r2SCAN meta-GGA gives Pt3CdO6 (space group Cmmm, No. 65) a frequency of the lowest Γ-point optical mode (negative values denote imaginary frequencies) of 104.2 cm⁻¹, an isotropic average of the lattice thermal conductivity tensor at 300 K of 42.95 W m⁻¹ K⁻¹ and an isotropic average of the lattice thermal conductivity tensor at 300 K in the absence of isotopic disorder of 44.19 W m⁻¹ K⁻¹.

PET-OMat-S (machine-learned potential) gives CuAu-ordered GaAlAs2 (-1.5% equibiaxial strain in (100)) an elastic strain energy of 4.549 meV per atom and an average in-plane stress (σ_xx + σ_yy)/2 (tensile > 0) of -2.080 GPa.

AM05 gives BaSrSc4S4Se4 (space group C222) (remark: doubtful: it includes the strain energy of another functional's geometry) a ΔE_mix vs. Cccm BaSc2S2Se2 and Cccm SrSc2S2Se2 of 1.199 meV per atom.

DFT (PBEsol) predicts that Li3YSc2S3Te3 (space group P31m, No. 157) (-0.8% equibiaxial strain in (10-10)) has a calculated band-gap energy of 1.0 eV.

SevenNet-0 (machine-learned potential) predicts that Li2GaRhO4 (space group P2/m, No. 10) has a formation enthalpy of -1.6 eV atom⁻¹.

rev-vdW-DF2 predicts that AlPS4 (space group P222, No. 16) has a formation enthalpy of -0.7 eV atom⁻¹.

SCAN+rVV10 gives Mo3W5 (space group Cmmm, No. 65) (at the lattice parameters of Ta3W5) a calculated band-gap energy of 0.0 eV.

r2SCAN+D3(BJ) gives MgRh5 (space group P-62m, No. 189) (-1% equibiaxial strain in (0001)) a N(E) within ~0.2 eV of E_F of 1.107 states/eV per atom, an elastic strain energy of 3.918 meV per atom and an average in-plane stress (σ_xx + σ_yy)/2 (tensile > 0) of -4.492 GPa.

r2SCAN meta-GGA gives SrMg6In2 (space group P4/mmm, No. 123) a formation enthalpy of -0.2 eV atom⁻¹.

DFT-LDA gives SrO2 (space group Immm, No. 71) (-1% [100] uniaxial strain) a cell volume per atom of 14 Å³ per atom. Measurements on unstrained SrO2 (I4/mmm) find a volume of 13.76 Å³/atom (diffraction).

r2SCAN meta-GGA predicts that Ti2Ru (space group P-3m1, No. 164) has a formation enthalpy of -0.5 eV atom⁻¹.

rVV10 gives Sn3Ge2S10 (space group P-3m1, No. 164) (-1.6% equibiaxial strain in (0001)) a cell volume per atom of 22 Å³ per atom.